Ca2MnZnSb2F2 (space group P-4m2)
functional: HSE
computed bandgap energy: 1.25 eV

tetragonal KBiTi2O6 (space group P4mm)
functional: HSE
computed bandgap energy: 3.43 eV
experiment: K0.5Bi0.5TiO3 (alloy, P4mm): optical gap 3.01 eV (ceramic, direct-gap Tauc plot, UV-visible Tauc plot)

GaSi3P (space group Cc)
functional: G0W0 with spin-orbit coupling
computed bandgap energy: 1.35 eV

intermetallic Pr2MgAg3Au4 (space group R-3m)
functional: r²SCAN
remark: 4f levels left out
computed bandgap energy: 0.00 eV

Rb2LiGaF6 (space group P4/mmm)
functional: HSE
computed bandgap energy: 7.44 eV

ScOBr (space group Pmmn)
functional: evGW0
computed bandgap energy: 6.93 eV

HgSCN (space group Pnnm)
functional: HSE
computed bandgap energy: 2.53 eV

potassium copper iodide K3CuI4 (space group I-43m)
functional: HSE
computed bandgap energy: 3.99 eV

Al4SiS4 (space group I-4)
functional: HSE
computed bandgap energy: 2.91 eV

defect chalcopyrite HgGa2S4
functional: an optimally tuned hybrid with spin-orbit coupling
computed bandgap energy: 2.98 eV
experiment: band gap 3.0 eV (extrapolated to 0 K, by photoluminescence excitation, on a single crystal)

radium zinc fluoride Ra2ZnF6 (space group Fm-3m)
functional: HSE
computed bandgap energy: 7.29 eV

KSb(BF4)F3 (space group R3m)
functional: HSE
computed bandgap energy: 6.93 eV